DFT results

## VCuAl in I4mm, no. 107, H_i^0 center, 27-atom simulation cell
OFR2 results
average DOS within approximately ±0.4 eV of the Fermi level: 0.522 states/eV per atom

## cubic SrTiO3, V_O^0 center, 40-atom simulation cell
DFT-r2SCAN results
avg. 1NN radial relaxation around the defect (+ outward, − inward): 0.081 angstrom
largest displacement of a host atom: 0.106 angstrom

## Hg3STe2(100) slab in Imm2, no. 44, film thickness 6.7 Å
DFT-HSE06 results
valence band maximum below the vacuum level: 5.6 eV

## Fe4Pt5Ni4 in P-1, no. 2
DFT-PBEsol results
average DOS within approximately ±0.4 eV of the Fermi level: 0.996 states/eV per atom
degree of spin polarisation around E_F: -40.38 %
largest atomic spin magnetic moment: 2.901 μB

## AuCu2Zn in I-4m2, (100) surface, 9.4 Å film
WC results
electron work function: 4.6 eV

## ScSe2 in C2/m, (001) surface, 15.7 Å film
DFT-HSE06 results
conduction band minimum below the vacuum level: 4.1 eV

## CaLa2BSn in C2/m, no. 12
DFT-r2SCAN results
mass density: 5.132 g cm⁻³
mean nearest-neighbor separation: 2.842 angstrom
mean separation ⟨d⟩ between boron and its 6 closest neighbors: 2.625 angstrom

## CsCNSe in Pnma, no. 62
PET-MAD-S 1.6 (machine-learned potential) results
formation enthalpy: -0.5 eV atom⁻¹

## CuTaVO6 in P1, no. 1
WC results
remark: not the ground state; doubtful: it includes the strain energy of another functional's geometry
mixing energy relative to CuV2O6 and CuTa2O6 in the P-1 structure: 3.943 meV atom⁻¹

## Lu6WO12 in R-3, S substituting for O (next to 4 Lu), 8.33% S
DD-PBE0 results
calculated maximum gap around the Fermi energy: 4.169 eV
calculated highest occupied to lowest unoccupied eigenvalue gap: 4.169 eV

## Cr in Pm-3n, (001) surface, 8.4 Å film
ADP (force field) results
surface energy: 2.1 J m-2
measured: Cr (phase not stated): mean surface energy = 2.3 J/m² (at melting point)

## Ta2W4Ga7B in C2
PET-OMAD-S (machine-learned potential) results
highest Gamma-point phonon wavenumber of the calculated cell: 308.1 1/cm

## WAlO4 in Cmmm, no. 65, B_O center (next to 1 Al and 2 W), 25% B-doped
DFT-r2SCAN results
cell length a: 6.356 angstrom
cell length b: 7.374 angstrom
unit cell dimension c: 2.821 angstrom
average distance from the dopant site to its 3 nearest neighbors: 2.276 angstrom
change in cell volume per atom: 11.34 %

## Ta5CN4 in P-6m2, no. 187, F_N center (site 2 of 2), site fraction 1/16
DFT-r2SCAN results
average DOS within approximately ±0.4 eV of the Fermi level: 0.208 states/eV per atom

## MnNiS4 in C2/m, no. 12
DFT (LDA) results
average DOS within approximately ±0.2 eV of the Fermi level: 0.503 states/eV per atom
degree of spin polarisation around E_F: -16.59 %
largest atomic spin magnetic moment: 2.474 μB

## Cu2HfSSe2 in P-1, no. 2, Xe_i^0 center, 24-atom simulation cell
DFT-HSE06 results
largest displacement of a host atom: 1.186 angstrom

## MgCu2SiSSe3 in Cm, no. 8
DFT-HSE06 results
atomic volume: 21 Å³ per atom

## CdSn4Te5 in I4/mmm, no. 139
DFT-r2SCAN results
formation enthalpy: -0.3 eV atom⁻¹

## Pb4SnS5 in C2/m
DFT-HSE06 results
calculated energy gap: 0.6 eV
measured: Pb0.8Sn0.2S (alloy, Pnma): band gap = 1.22 eV (295 K, diffuse reflectance)

## Mg2La3In4(001) slab in C2/m, no. 12, film thickness 17.2 Å
DFT-HSE06 results
calculated energy gap: 0.0 eV

## ZrTiSi4 in Pmma, (110) surface, 7.6 Å film
DFT (LDA) results
average DOS within approximately ±0.2 eV of the Fermi level: 0.385 states/eV per atom

## Ca4MgAu in F-43m, no. 216
DFT-PBEsol results
average DOS within approximately ±0.4 eV of the Fermi level: 0.939 states/eV per atom

## Ag3Zn4Al4(100) slab in P-1, no. 2, film thickness 14.1 Å
r2SCAN+SOC results
average DOS within approximately ±0.2 eV of the Fermi level: 0.279 states/eV per atom

## MgZr12Al3 in P4/mmm, no. 123
MS0 results
average DOS within approximately ±0.4 eV of the Fermi level: 0.851 states/eV per atom

## NaMoF6 in Fm-3m, (001) surface, 8.3 Å film
DFT-HSE06 results
net magnetic moment μ: 0.1 μ_B/atom

## wurtzite BeO, Ge_O center, site fraction 1/24
DFT-HSE06 results
cell length a: 2.726 angstrom
unit cell dimension c: 4.476 angstrom
average distance from the dopant site to its 4 nearest neighbors: 2.066 angstrom
change in cell volume per atom: 5.539 %

## CuNb2O6 in P-1, (100) surface, 14.6 Å film
HLE16 results
remark: not the ground state
valence band maximum below the vacuum level: 8.2 eV

## Ca2MnSbO6 in P2_1/m, no. 11, Zn_Mn center, site fraction 1/4
DFT-HSE06 results
remark: not the ground state; doubtful: the cell isn't fully relaxed
calculated maximum gap around the Fermi energy: 0.520 eV
calculated highest occupied to lowest unoccupied eigenvalue gap: 0.000 eV
M_tot per cell: 11 μB
largest atomic spin magnetic moment: 3.644 μB

## cubic elpasolite Cs2KInCl6(110) slab, film thickness 7.7 Å
DFT-HSE06 results
mean nearest-neighbor separation: 2.766 angstrom
slab thickness d between the centres of the outermost atoms: 6.750 angstrom
minimum distance between any two atoms: 2.452 angstrom

## LaPd2Al4Si in P4/nmm, no. 129, V_Si^0 center, 32 atoms per supercell, pure elements as reference
DFT-PBEsol results
defect formation energy: 2.4 eV

## Zr2TiO6 in P42/mnm, (100) surface, 4.8 Å film
DFT-HSE06 results
mean nearest-neighbor separation: 1.887 angstrom
slab thickness d between the centres of the outermost atoms: 4.434 angstrom
minimum distance between any two atoms: 1.808 angstrom

## Y2MnCuC in P4/mmm, no. 123, Cu_Mn^0 center, 30-atom simulation cell
r2SCAN+rVV10 results
remark: not the ground state
average DOS within approximately ±0.4 eV of the Fermi level: 0.519 states/eV per atom
degree of spin polarisation around E_F: -3.77 %
M_tot per cell: 12.96 μB
largest atomic spin magnetic moment: 3.049 μB